Computed values

According to rev-vdW-DF2, ordered Ba0.5Sr0.5RhO3 (#156) (remark: doubtful: it includes the strain energy of another functional's geometry) has a ΔH_f of -1.85 eV atom⁻¹.
At the r2SCAN+rVV10 level, SnPt3S8 (C2/m) shows a hole conductivity effective mass (directional harmonic mean) of 1.096 m₀.
According to DFT-PBEsol, WRuNi2 (#139) has a Debye temperature from elastic constants of 437.7 K.
According to SevenNet-l3i5+D3(BJ) (machine-learned potential), Sn3Si (Imm2) (at 1 GPa) has a V/N of 30.0 Å3/atom.
At the DFT-HSE06 level, CsIn3 (I-4m2) (-1% uniaxial strain along [001]) shows a theoretical smallest direct gap of 0.420 eV, a strain energy E_s of 0.665 meV/atom and a tension-positive uniaxial stress of -0.536 GPa.
According to DFT-HSE06, LiBrI6 (#166) has a theoretical smallest direct gap of 1.886 eV.
According to DFT-PBEsol, ScRhSi (#62) has a ΔH_f of -1.16 eV atom⁻¹.
According to DFT-PBEsol, SiO2 (#182) has a V/N of 16.0 Å3/atom. As measured, SiO2 (P3221) has a volume of 12.56 Å³/atom (298 K, diffraction).
At the DFT-r2SCAN level, InGa2 (#139) (+1% uniaxial strain along [100]) shows a V/N of 20.8 Å3/atom.
According to DFT (LDA), Sc3As2Se (#164) (+1.5% uniaxial strain along [11-20]) has a DOS within ~0.2 eV of E_F of 0.285 states/eV per atom, a strain energy E_s of 1.741 meV/atom and a tension-positive uniaxial stress of 2.011 GPa.
At the GFN1-xTB (tight binding) level, SnMo3S2Se6 (P3m1) (remark: doubtful: it relaxed to a cell whose proportions differ from the given one's by over 8%) shows a V/N of 19.3 Å3/atom.
At the DFT-r2SCAN level, TaTi7N4 (#156) shows a V/N of 12.5 Å3/atom.
According to r2SCAN+D3(BJ), C4H4I2ZnN2 (Imma) (at 6 GPa) has a theoretical energy band gap of 1.14 eV.
At the MS-PBEl level, Mn4Co2GaSi (#115) (remark: doubtful) shows a DOS within ~0.2 eV of E_F of 0.340 states/eV per atom, an electron spin polarization in an energy window around E_F of 99.98 % and a max. atomic spin moment m_s of 2.909 μ_B.
At the DFT-PBEsol level, Al2Te3 (I41md) shows a C13 of 6.15 GPa, a C33 of 27.79 GPa, a C44 of 13.13 GPa, a ν (Hill average) of 0.263, an aggregate compressional wave velocity V_P of 2.780 km/s and a speed of sound (shear waves, polycrystal) of 1.577 km/s.
At the DFT-PBEsol level, ordered Cs0.5K0.5O4Br0.5Cl0.5 (#160) shows a strong-absorption onset (α = 10 μm⁻¹) of 4.906 eV, an optical reflectance for 589 nm light of 7.282 %, a real refractive index (589 nm) of 1.739, an imaginary part of the refractive index at 589 nm of 0.000, a real refractive index (193 nm) of 2.160 and an imaginary part of the refractive index at 193 nm of 0.098.
At the DFT-HSE06 level, MoN (P63/mmc) (-1.5% biaxial strain in the (11-20) plane, other dimensions held) shows a theoretical energy band gap of 0.00 eV. Measurements on unstrained MoN (phase not stated) find a band gap of 0 eV (a metal, no gap).
According to vdW-DF-cx, W2VSe4Te2 (#156) (-3% biaxial strain in the (0001) plane) has a DOS within ~0.2 eV of E_F of 0.284 states/eV per atom, an electron spin polarization in an energy window around E_F of -30.75 % and a max. atomic spin moment m_s of 0.697 μ_B.
According to DFT (LDA), NiFe3 (#166) has a net magnetic moment μ of 1.99 μB/atom.
According to HSE06+D3, O2BrF (#9) has a theoretical energy band gap of 4.57 eV.
At the r2SCAN+D3(BJ) level, C17H22B10 (P-1) (remark: doubtful: the cell isn't fully relaxed) shows a hole conductivity effective mass (directional harmonic mean) of 5.496 m₀.
According to BEEF-vdW, CoGeF4 (C2/c) (at 3 GPa) has a net magnetic moment μ of 0.50 μB/atom.
According to LMBJ, C4H8N3O4P (#1) (at 4.5 GPa) (remark: doubtful) has a CBM effective mass of 2.73 m₀.
According to r2SCAN+SOC, In5AlAs4Sb2 (#156) has a V/N of 29.7 Å3/atom.
At the DFT-r2SCAN level, TiW2NbCo8 (#156) shows a ΔH_f of -0.04 eV atom⁻¹.
At the DFT-r2SCAN level, Co2Ag3 (#166) shows a density of 9.771 g/cm3, a mean distance to the closest neighbouring atom of 2.740 Å, an a of 2.740 Å, a c of 34.62 Å and an avg. NN distance at the Co site (12 neighbors) of 2.748 Å.
At the rev-vdW-DF2 level, TaW3S2Se6 (P-6m2) shows a V/N of 20.3 Å3/atom.
According to PET-OMat-S (machine-learned potential), YZrFe2CGe2 (#8) has a ΔH_f of -0.58 eV atom⁻¹.
According to MACE-MPA-0 (machine-learned potential), Ca2MnZnO2SeS (#156) has a V/N of 19.0 Å3/atom.
According to MACE-MPA-0 (machine-learned potential), FeRhCu (#129) has a min. optical phonon freq. at Γ (imag. as negative) of 80.40 1/cm.
At the DFT-r2SCAN level, Bi2RuFeO6 (#123) (at 5 GPa) shows a ΔV/V_0 of -2.438 %.
At the DFT-PBEsol level, Ir5NiGe4 (#6) shows an avg. NN distance at the Ir site (11 neighbors) of 2.715 Å.